First-principles data

monoclinic Sr2YCoO5 (P21, No. 4) by r2SCAN+U -> largest atomic moment 2.79 μB, magnetisation 0.00 T, lead of parallel spins over the best other order -7 meV per magnetic atom
trigonal FeCoPd3Ge3 (P-31m, No. 162) by DFT (r2SCAN) -> shear modulus 47 GPa, Young's modulus 125 GPa
trigonal Cr2SnTe5 (P3m1, No. 156) by r2SCAN+rVV10 -> calculated band gap 0.0 eV
tetragonal Cu3In3Ga2P2S6 (I-42m, No. 121) by hybrid DFT (HSE06) -> calculated band gap 1.6 eV
monoclinic Rb7Mn2I11 (C2/c, No. 15) by r2SCAN+U -> density 3.58 g/cm³, energy above competing phases 31 meV/atom
monoclinic Bi2Te2O7 (C2/m, No. 12) by DFT (r2SCAN) -> formation energy -1.2 eV per atom
cubic BaMo4Sb12 (Im-3, No. 204), double counting: fixed, kelvin: 600 by PBEsol+DMFT at 600 K with a fixed double counting, paramagnetic -> paramagnet's gap by DMFT 0.0 eV, lasting local moment by DMFT 1.80 μB, instantaneous local moment by DMFT 2.43 μB
orthorhombic CuHfTaTe5 (Cmc21, No. 36) by r2SCAN+rVV10 -> net magnetic moment 0.0 μB per atom
CaPbMgSnTe4 (Pmmm) by r2SCAN with spin-orbit coupling -> inversion energy by r2SCAN (negative if inverted) -0.59 eV
tetragonal Cs2SrCdI6(114) surface (I4/m, No. 87) by r2SCAN+rVV10 -> surface energy 0.3 J/m²
α-BeCl2 (Ibam) by hybrid DFT (HSE06) -> calculated least direct gap 8.17 eV
ScWP2 (P-1) by r2SCAN+rVV10 -> volume 16 Å³ per atom
orthorhombic CoNiGe(101) surface (Pnma, No. 62) by DFT (r2SCAN) -> surface energy 1.6 J/m²
Ca2SnPF3 (P-3m1) by DFT (r2SCAN) -> formation energy -2.9 eV per atom
tetragonal KAuSe2 (P4/mbm, No. 127) by evGW0 -> calculated band gap 2.0 eV
orthorhombic NbCu4 (Immm, No. 71) by DFT (r2SCAN) -> volume 13 Å³ per atom
monoclinic Zn2Au2O3 (C2/m, No. 12) by DFT (r2SCAN) -> volume 13 Å³ per atom
trigonal Co2NiCu6 (P-3m1, No. 164) by DFT (r2SCAN) -> volume 11 Å³ per atom
monoclinic Li2NiCoO4 (C2/c, No. 15) by r2SCAN+U -> calculated least direct gap 0.93 eV
orthorhombic potassium cyanide (Pmmn, No. 59) by DFT (r2SCAN) -> formation energy -0.4 eV per atom [measured: KCN (Fm-3m): formation enthalpy -113 kJ/mol (298 K)]
K2Ba3Nb2Re2O13 (Cmcm), transition: Néel by r2SCAN fit to orders, Monte Carlo -> Néel temperature by the fit to orders 159 K
PbSn6GeS8 (R3) by r2SCAN+rVV10 -> shear modulus 8 GPa, Young's modulus 21 GPa
trigonal Ni2Pd2Au(01-12) surface (P-3m1, No. 164) by DFT (r2SCAN) -> surface energy 1.4 J/m²
monoclinic Cu4FeTiO6 (C2/m, No. 12) by r2SCAN+U -> bulk modulus 118 GPa
tetragonal Mn4BeAlB4 (I-4m2, No. 119) by DFT (r2SCAN) -> density 5.63 g/cm³, cohesive energy 4.86 eV/atom, states at Fermi level 0.261 per eV per atom
SnGeO4 (Cmcm) by r2SCAN+rVV10 -> formation energy -1.8 eV per atom
cubic lithium antimonide, compare: structure by DFT (LDA) -> volume in LDA 16.23 Å³ per atom, formation energy in LDA -0.704 eV per atom [measured: volume 17.75 Å³/atom (diffraction)]
trigonal chromium disulfide (P-3m1, No. 164) by r2SCAN+rVV10 -> shear modulus 30 GPa, Young's modulus 77 GPa
triclinic NiGe2O5 (P-1, No. 2) by r2SCAN+U -> density 5.86 g/cm³, energy above competing phases 55 meV/atom
orthorhombic CaNiN2 (Amm2, No. 38) by DFT (r2SCAN) -> density 4.50 g/cm³, energy above competing phases 214 meV/atom, cohesive energy 4.44 eV/atom, states at Fermi level 0.33 per eV per atom
MgCo8Ru3 (P-3m1) by DFT-PBEsol -> largest atomic moment 1.56 μB, magnetisation 0.00 T, size of the spin polarisation at Fermi level 0.00 %, lead of parallel spins over the best other order -12 meV per magnetic atom
AcPdO3 (Pnma) by DFT (r2SCAN) -> mass that the first step gives off as O2 2.1 %